DFT results

crystal & space group & case & functional & remark & result & measured \\
\hline
AlZnBO$_4$ & I$\bar{4}$ & pressure: 4 GPa & vdW-DF3-opt1 & - & theoretical E$_g$^dir 4.449 eV & - \\
NbAlPb$_2$O$_6$ & Fm$\bar{3}$m & - & DFT-HSE06 & - & ΔE$_f$ -2.22 eV per atom & - \\
Pb$_3$Sr$_2$BaS$_6$ & C2/m & - & MACE-MPA-0+D3(BJ) (machine-learned potential) & - & minimum optical phonon frequency ω$_{min}$ at the Γ point (imaginary modes negative) 47.18 1/cm & - \\
GaBi$_2$O$_4$F & C2/m & - & r2SCAN+D3(BJ) & - & theoretical E$_{gap}$ 2.74 eV & - \\
bixbyite indium(III) oxide & - & +3% equibiaxial strain in (111) & PET-MAD-S 1.6+D3(BJ) (machine-learned potential) & - & elastic strain energy 17.84 meV/atom; mean biaxial stress (tension positive) 7.005 GPa & - \\
Hf$_2$BiNaO$_6$ & Imm2 & +2% [001] uniaxial strain, lateral dimensions fixed & MACE-MPA-0 (machine-learned potential) & - & minimum optical phonon frequency ω$_{min}$ at the Γ point (imaginary modes negative) -26.72 1/cm & - \\
Y5AlSb6 & R3 & - & MACE-MPA-0 (machine-learned potential) & - & ΔE$_f$ -0.72 eV per atom & - \\
AlBN$_2$ & Pmn2$_1$ & pressure: 12 GPa & DFT-HSE06 & - & theoretical E$_{gap}$ 5.71 eV & - \\
ZnCdSe$_2$ & Pmn2$_1$ & - & DFT-HSE06 & - & theoretical E$_g$^dir 1.824 eV & ZnCdSe2 (alloy, F-43m): band gap = 2.1 eV (experimental value quoted from Adachi's 2009 compilation) \\
Ti$_2$HgZnO$_6$ & R3 & +2.4% [0001] uniaxial strain & DFT-r2SCAN & - & unit-cell edge length a 5.179 Å; unit-cell edge length c 14.69 Å; density 6.683 g/cc; mean nearest-neighbor separation 1.935 Å; minimum first-shell coordination distance d$_{min}$ of Ti 1.877 Å; distance from Ti to its farthest first-shell neighbor 2.099 Å & - \\
Sr$_2$Ta$_2$O$_7$ (strontium pyrotantalate) & C2/m & - & mTASK & - & m$_e$* 2.08 m_e & - \\
rhombohedral graphite (carbon) & - & pressure: 4 GPa & rev-vdW-DF2 & without LO-TO splitting & highest-frequency Γ mode without LO–TO splitting 1566 1/cm & C (diamond, Fd-3m) at ambient pressure: highest zone-centre phonon = 1332 cm⁻¹ (single crystal, T2g, Raman) \\
MgCu2GeSe4 & I-42m & +1.5% uniaxial strain along [001] & evGW0@r2SCAN & - & theoretical E$_g$^dir 0.886 eV & - \\
Rh$_3$TiHf$_2$ & P4/mmm & - & DFT-PBEsol & - & mean atomic volume 16.0 Å³ per atom & - \\
In4As2PSb & I-4 & -1% biaxial strain in the (001) plane & GFN1-xTB (tight binding) & - & elastic strain energy 0.814 meV/atom; mean biaxial stress (tension positive) -0.457 GPa & - \\
Cu$_2$NiSr & R$\bar{3}$m & - & HSE12s+SOC & - & DOS within ~0.2 eV of E$_F$ 0.359 states/eV per atom; mean magnitude of the group velocity on the Fermi surface 6.450 10⁵ m/s & - \\
Si$_2$N$_2$O (disilicon dinitride oxide) & Cmc2$_1$ & -0.5% [001] uniaxial strain & DFT-r2SCAN & - & minimum optical phonon frequency ω$_{min}$ at the Γ point (imaginary modes negative) 187.8 1/cm; lattice thermal conductivity (κ$_{xx}$ + κ$_{yy}$ + κ$_{zz}$)/3 at 300 K 93.40 W/m·K; average κ$_L$ at 300 K (isotopically pure) 95.04 W/m·K & - \\
PtSn$_3$S$_6$Se$_2$ & P3m1 & -1.2% [11$\bar{2}$0] uniaxial strain & rVV10 & - & minimum optical phonon frequency ω$_{min}$ at the Γ point (imaginary modes negative) 16.22 1/cm & - \\
MgHgSe2 & I-42d & - & rev-vdW-DF2 & - & theoretical E$_{gap}$ 0.67 eV & - \\
ScRbTe$_2$ & P6$_3$/mmc & +1.6% equibiaxial strain in (0001) & DFT-PBEsol & without LO-TO splitting & highest-frequency Γ mode without LO–TO splitting 233 1/cm & - \\
cesium sodium iron chloride double perovskite & Fm$\bar{3}$m & sheared by +2.25% between the [001] and [110] axes & DFT-HSE06 & - & minimum optical phonon frequency ω$_{min}$ at the Γ point (imaginary modes negative) 44.30 1/cm & - \\
stannite Cu2CdSnSe4 & I-42m & +4.5% uniaxial strain along [001] & SOGGA & - & elastic strain energy 5.462 meV/atom; axial stress under uniaxial loading (tensile positive) 1.746 GPa & - \\
Hf$_2$Ge & I4/mcm & - & DFT (LDA) & - & DOS within ~0.2 eV of E$_F$ 0.402 states/eV per atom & - \\
Al$_3$LiTi$_2$ & Cmmm & cell parameters taken from Ti$_2$ZnAl$_3$ & MS-B86bl & - & DOS within ~0.2 eV of E$_F$ 0.495 states/eV per atom & - \\